Computed values

## monoclinic AgInTe2O8 in C2/m, monoclinic, under biaxial strain of +1.5% in the (001) plane
r2SCANh results
theoretical band-gap energy: 1.2 eV

## La2PdIrAl4 in Amm2
HSE12+SOC results
theoretical band-gap energy: 0.0 eV

## cubic AgBaIrH6 in F-43m, cubic
TASK results
theoretical band-gap energy: 4.3 eV

## orthorhombic RuPtO4 in Cmmm, orthorhombic, under biaxial strain of -2.4% in the (001) plane
HISS results
remark: doubtful: the run may have ended in a false, metastable or unconverged electronic or spin state
theoretical band-gap energy: 0.5 eV

## monoclinic Ti2Mo2C3 in C2/m, monoclinic, +2.25% biaxial strain in (001), no Poisson relaxation
PBEsol results
theoretical band-gap energy: 0.0 eV

## tetragonal Ti3TaIn2 in P4/mmm, tetragonal, 7.5 GPa
LAK results
theoretical band-gap energy: 0.0 eV

## monoclinic B5P2AsBi2 in C2, monoclinic, 20 GPa
r²SCAN results
theoretical band-gap energy: 1.0 eV

## orthorhombic HfV2AlIn3 in Fmm2, orthorhombic
r²SCAN results
theoretical band-gap energy: 0.0 eV

## trigonal TaMo2Si2C5 in P3m1, trigonal
LDA results
theoretical band-gap energy: 0.0 eV

## orthorhombic Cu2GeS2Se in Imm2, orthorhombic, +1% biaxial strain in (001), no Poisson relaxation
HSE06 results
remark: doubtful
theoretical band-gap energy: 0.7 eV

## cubic MnAu2Ga in Fm-3m, cubic, +2.4% uniaxial deformation along [110]
HISS results
theoretical band-gap energy: 0.0 eV

## Pd3Zn2Al in Cmmm
LDA results
theoretical band-gap energy: 0.0 eV

## trigonal Hf3SSe3Te2 in P3m1, trigonal
HSE06+D3(BJ) results
theoretical band-gap energy: 0.0 eV

## BaSrPtO3 in C2/m
DD-PBE0+SOC results
theoretical band-gap energy: 2.2 eV

## tetragonal BaAg2S2 in I41/amd, tetragonal
HSE06 results
theoretical band-gap energy: 3.2 eV

## MgSiO3 in Ibam
HSE06 results
theoretical band-gap energy: 6.1 eV
experimental value: MgSiO3 (enstatite, Pbca): band gap = 8.8 eV (300 K, normal-incidence specular reflectance)

## rhombohedral Pb2HfNbO6 in R3m, rhombohedral
HSE03 results
remark: doubtful: a missing or small moment may come from starting with too little spin, or none
theoretical band-gap energy: 0.0 eV

## monoclinic Na2NiZnO4 in P2/m, monoclinic
PBEsol+DMFT results
theoretical band-gap energy: 0.0 eV

## AgIn5S8 in P-42m
PBEsol results
theoretical band-gap energy: 0.6 eV
experimental value: AgIn5S8 (alloy, Fd-3m): band gap = 1.8 eV (optical absorption)

## Sr2TaNbF14 in Pm, +1.5% biaxial strain in the (001) plane
r2SCANh results
theoretical band-gap energy: 6.5 eV

## tetragonal Hf2Mo2CN3 in P4/mmm, tetragonal
PBEsol+DMFT results
theoretical band-gap energy: 0.0 eV

## KGaTe2 in I4/mcm
HSE06 results
theoretical band-gap energy: 1.5 eV

## monoclinic NbNi in P21/m, monoclinic
HSE06 results
theoretical band-gap energy: 0.0 eV

## In4AlSb3P2 in Cm
TASK results
theoretical band-gap energy: 1.0 eV

## rhombohedral Cd4Zn3S7 in R3m, rhombohedral
revPBE0+SOC results
theoretical band-gap energy: 3.1 eV

## tetragonal LaAl4 in I4/mmm, tetragonal
TPSS results
theoretical band-gap energy: 0.0 eV

## monoclinic Au3Tl2InO6 in C2/m, monoclinic
LDA results
theoretical band-gap energy: 0.0 eV

## monoclinic Pb2Ge2SeSTe2 in Pm, monoclinic
DD-RSH-CAM+SOC results
remark: doubtful: the cells may differ in a second way, such as a distortion that only some of them made, so their differences needn't come from the stated change
theoretical band-gap energy: 0.9 eV

## Sn4S6TeSe in P1
M06-HF results
theoretical band-gap energy: 5.4 eV

## tetragonal La3Ag in P4/mmm, tetragonal
HSE06 results
theoretical band-gap energy: 0.0 eV

## monoclinic Cd2HgSe2Te in Cm, monoclinic
r²SCAN results
theoretical band-gap energy: 0.4 eV

## rhombohedral Al7P2As3Sb2 in R3m, rhombohedral, under biaxial strain of -1.5% in the (10-10) plane
HSE06 results
theoretical band-gap energy: 0.7 eV